Simulation summary

1. GeC3O8 (C2): r2SCAN meta-GGA theoretical energy band gap 5.17 eV
2. Zr2NTe (P4/mmm): MS2 theoretical energy band gap 0.00 eV
3. CaHCl (calcium hydride chloride) (P6<sub>3</sub>/mmc): HSE03 theoretical energy band gap 4.60 eV
4. ordered MoS<sub>0.5</sub>Te<sub>1.5</sub> (P3m1), (0001) plane strained biaxially by -1%: HSE06 hybrid DFT theoretical energy band gap 0.84 eV
5. CuIn (P3m1): PBE+D3(BJ) theoretical energy band gap 0.00 eV
6. InTe (P63/mmc): GW (G₀W₀@PBE) (remark: doubtful: the step to a band edge, which was taken from another method's bands, may not hold here) theoretical energy band gap 0.66 eV [experiment: InTe (P63/mmc): band gap 2.1 eV (film, 1 layer, scanning tunnelling spectroscopy)]
7. HfO6Pb2Ru (#87), (110) in-plane biaxial strain of -1.2%: DFT (PBE) theoretical energy band gap 0.00 eV
8. Li4AlTaO6 (Amm2), -3% biaxial strain in the (100) plane: DFT-LDA theoretical energy band gap 2.96 eV
9. LaScBiAlO<sub>6</sub> (R3): HSEsol theoretical energy band gap 3.46 eV
10. TiO2 (Pnma), +2% biaxial strain in the (010) plane: GFN1-xTB (tight binding) (remark: doubtful: it relaxed to a cell whose proportions differ from the given one's by over 8%) theoretical energy band gap 2.22 eV [experiment: unstrained TiO2 (phase not stated): band gap 3.0 eV (bulk)]
11. Ti<sub>2</sub>CoAuP<sub>2</sub> (Pmn2<sub>1</sub>): r2SCAN+rVV10 theoretical energy band gap 0.00 eV
12. Pb<sub>4</sub>Te<sub>2</sub>SeS (Cm): vdW-DF (remark: doubtful: so small a gap may close between the k-points) theoretical energy band gap 0.04 eV
13. BaPbZrSnO<sub>6</sub> (P4mm), 5 GPa: DFT (PBEsol) theoretical energy band gap 2.84 eV
14. AgInS2 (Ama2): DFT (PBEsol) theoretical energy band gap 0.00 eV [experiment: AgInS2 (chalcopyrite, I-42d): band gap 1.9 eV (298 K, low-temperature form)]
15. HfTiSi<sub>2</sub>O<sub>8</sub> (I-4m2), fixed HfZrSi<sub>2</sub>O<sub>8</sub> cell: HSE06 hybrid DFT theoretical energy band gap 3.85 eV
16. FeCrSiGe (P21): DFT (PBEsol) theoretical energy band gap 0.00 eV